PBE gives orthorhombic GaLuPAs [Pmm2] a volume per atom of 26.8 Å3/atom.
HSE06 gives Nb4VN5 [I4/mmm] a largest on-site spin moment of 1.560 Bohr magnetons.
HSE06 predicts that orthorhombic TiBi₂PbO₆ [Pmm2] has a calculated E_gap of 2.61 eV.
r2SCAN0 gives vacancy-ordered double perovskite SnRb₂Cl₆ a calculated Eg^dir of 4.840 eV. As measured, it has an optical gap of 4.42 eV (powder, diffuse reflectance).
PBEsol gives hexagonal Mg₃YSi₂ [P6/mmm] (in the unit cell of YAg₃Si₂) a DOS within ~0.2 eV of EF of 0.434 states/eV per atom.
PBEsol predicts that orthorhombic PdPt₃Co₂Si₃ [Amm2] has a total magnetic moment per atom of 0.22 μB/atom.
PBEsol predicts that a sheet of Sn2GeTe4Se2 has a calculated E_gap of 0.00 eV.
PBE+U gives orthorhombic Cu₃AgNi₂F₁₂ [Cmmm] a lattice parameter a of 6.796 angstrom, a length of lattice vector b of 6.919 angstrom and a lattice parameter c of 9.510 angstrom.
HSE06@PBE gives triclinic Na₄TeO₅ [P1̄] (P = 4 GPa) a calculated Eg^dir of 3.992 eV.
rigid-ion Morse (force field) gives rhombohedral Zn₃Mg₂O₅ [R3m] (ε_biax = +0.8% in the (0001) plane) a volume per atom of 11.9 Å3/atom.
PBE predicts that orthorhombic In₆AgNi₅ [Pmmm] has a DOS within ~0.4 eV of EF of 0.530 states/eV per atom.
SevenNet-0+D3(BJ) (machine-learned potential) predicts that orthorhombic TiZrSr₂O₆ [Amm2] has a bulk modulus B0 of 131 GPa.